DFT results

With DFT (LDA), we obtain for tetragonal strontium rhodium cobalt arsenide (SrRhCoAs₂) (No. 119) an electronic density of states near the Fermi level (within about 0.4 eV) of 0.775 states/eV per atom.
Calculations on orthorhombic CuAl intermetallic (No. 51) with revTPSS yield an electronic density of states near the Fermi level (within about 0.4 eV) of 0.220 states/eV per atom.
Calculations on rhombohedral Ta₂VCo₃ intermetallic (No. 166) with DFT-r2SCAN yield an electronic density of states near the Fermi level (within about 0.4 eV) of 1.000 states/eV per atom and a max. Γ phonon freq. (computed cell) of 339.5 cm^-1.
Measurements on Mn3SnN (Pm-3m) find an ordered moment of 2.5 μB (powder, for Mn, 250 K, neutron diffraction). Calculations on antiperovskite Mn₃SnN (No. 221) with PBEsol+SOC yield an electronic density of states near the Fermi level (within about 0.4 eV) of 1.109 states/eV per atom, a largest on-site spin moment of 3.006 μB and a max. abs. orbital moment on a single atom of 0.035 μB.
With DFT-r2SCAN, we obtain for monoclinic Sc₂TiPd₃ intermetallic (No. 10) an electronic density of states near the Fermi level (within about 0.4 eV) of 0.834 states/eV per atom.
With vdW-DF, we obtain for monoclinic Zr₃NbPd₈ intermetallic (No. 12) an electronic density of states near the Fermi level (within about 0.4 eV) of 0.517 states/eV per atom.
With DFT (LDA), we obtain for tetragonal Nb₂NiAl₈ intermetallic (No. 123) an electronic density of states near the Fermi level (within about 0.4 eV) of 0.533 states/eV per atom.
Calculations on orthorhombic HfTiNbPd intermetallic (No. 35) with optB86b-vdW yield an electronic density of states near the Fermi level (within about 0.4 eV) of 0.991 states/eV per atom.